Q: What does DFT-HSE06 give for trigonal cesium hafnium fluoride Cs₂HfF₆ (P3̄m1, No. 164)?
A: The calculated E_g (direct) is 9.37 eV.

Q: What does DFT-HSE06 give for rutile TiO2 (P42/mnm)?
A: The calculated E_g (direct) is 3.44 eV.
Experiment gives TiO2 (P42/mnm) a smallest direct gap of 3.2 eV (rutile).

Q: What does DD-RSH-CAM with spin-orbit coupling give for rhombohedral Ag₅IO₆ (R3̄c, No. 167) (at the r²SCAN equilibrium geometry)?
A: The calculated E_g (direct) is 1.70 eV.
As measured, it has a band gap of 1.4 eV (optical).

Q: What does B3LYP give for cubic Cs₂NaFeCl₆?
A: The calculated E_g (direct) is 3.15 eV.
In the lab, Cs2NaFeCl6 (Fm-3m) shows an optical gap of 2.48 eV (at 90 K, by optical absorption, on a single crystal).

Task: estimate the HLE17 result for IrSe2 (Pnma) (on the r2SCAN structure).
Answer: calculated E_g (direct) 0.63 eV

Task: estimate the DFT-r2SCAN result for beta-UO₃.
Answer: calculated E_g (direct) 1.74 eV
Experiment gives it a band gap of 2.17 eV (experimental value quoted from Idriss).

Task: estimate the HSEsol result for tetragonal K₂Ce(PO₄)₂ (I4₁/amd, No. 141).
Answer: calculated E_g (direct) 3.44 eV
Experimentally, K2Ce(PO4)2 (P21/c) has a band gap of 2.46 eV (optical absorption).

Q: What does RPBE give for 1T-PtS₂ (P3̄m1, No. 164) (remark: it relaxed far from the starting structure)?
A: The calculated E_g (direct) is 1.75 eV.

Q: What does DD-r2SCANH with spin-orbit coupling give for Y3Ga5O12 (Ia-3d) (on the r2SCAN structure)?
A: The calculated E_g (direct) is 6.59 eV.
In experiments on it, the optical gap is 5.93 eV (8 K, host exciton peak).

Task: estimate the G0W0 from r2SCAN result for zinc-blende BeS (F4̄3m, No. 216) (at the r²SCAN equilibrium geometry).
Answer: calculated E_g (direct) 7.61 eV

Task: estimate the PBEsol-1/2 result for monoclinic ordered Ba₀.₆Sr₀.₄TiO₃ (C2/m, No. 12) (at the r²SCAN equilibrium geometry).
Answer: calculated E_g (direct) 3.45 eV
As measured, Ba0.6Sr0.4TiO3 (alloy, Pm-3m) has a smallest direct gap of 3.55 eV (film, optical transmission).

Q: What does DFT-HSE06 give for orthorhombic I (based on the r²SCAN-rVV10 crystal structure)?
A: The calculated E_g (direct) is 1.97 eV.
In experiments on it, the band gap is 1.3 eV.

Task: estimate the r2SCANh result for Ca5(BO3)3F (Cm).
Answer: calculated E_g (direct) 5.78 eV

Q: What does r2SCANh give for hexagonal Pb₅(PO₄)₃Cl (P6₃/m, No. 176)?
A: The calculated E_g (direct) is 4.78 eV.

Task: estimate the revTPSS result for KIn(TeO3)2 (Pnma).
Answer: calculated E_g (direct) 2.94 eV

Q: What does PBE+D3 give for orthorhombic cesium gadolinium mercury selenide CsGdHgSe₃ (Cmcm, No. 63)?
A: The calculated E_g (direct) is 1.37 eV.
Measurements on it find a band gap of 2.54 eV (orthorhombic, single crystal, (010) face).

Task: estimate the PBE0 result for orthorhombic barium yttrium indium selenide Ba₂YInSe₅ (Cmc2₁, No. 36).
Answer: calculated E_g (direct) 2.76 eV
In the lab, it shows a band gap of 2.31 eV (powder, diffuse reflectance).

Task: estimate the vdW-DF3-opt2 result for β-Ga₂O₃ (C2/m, No. 12).
Answer: calculated E_g (direct) 2.15 eV
Experimentally, it has a smallest direct gap of 4.9 eV (β, ARPES).

Q: What does mBJ give for monoclinic HfO₂ (P2₁/c, No. 14) (at the r²SCAN equilibrium geometry)?
A: The calculated E_g (direct) is 5.99 eV.
Experiment gives it a smallest direct gap of 5.61 eV (monoclinic, powder, 300 K, diffuse reflectance).

Task: estimate the DD-r2SCANH with spin-orbit coupling result for In2BP3O12 (P63/m) (on the r2SCAN structure).
Answer: calculated E_g (direct) 8.37 eV

Q: What does G0W0 from r2SCAN give for monoclinic Rb₂Zn₃(SeO₃)₄ (P2₁/c, No. 14) (at the r²SCAN equilibrium geometry)?
A: The calculated E_g (direct) is 7.08 eV.

Task: estimate the PBE0 result for orthorhombic Bi₂S₃.
Answer: calculated E_g (direct) 2.74 eV
As measured, Bi2S3 (Pnma) has a smallest direct gap of 1.7 eV (electrodeposited film).

Q: What does DFT (LDA) give for chalcopyrite ZnSiAs₂?
A: The calculated E_g (direct) is 0.99 eV.
Experiment gives ZnSiAs2 (I-42d) a smallest direct gap of 2.12 eV (300 K, reflectance spectra).

Q: What does HSE06+D3 give for Heusler Ru₂TiSi?
A: The calculated E_g (direct) is 1.34 eV.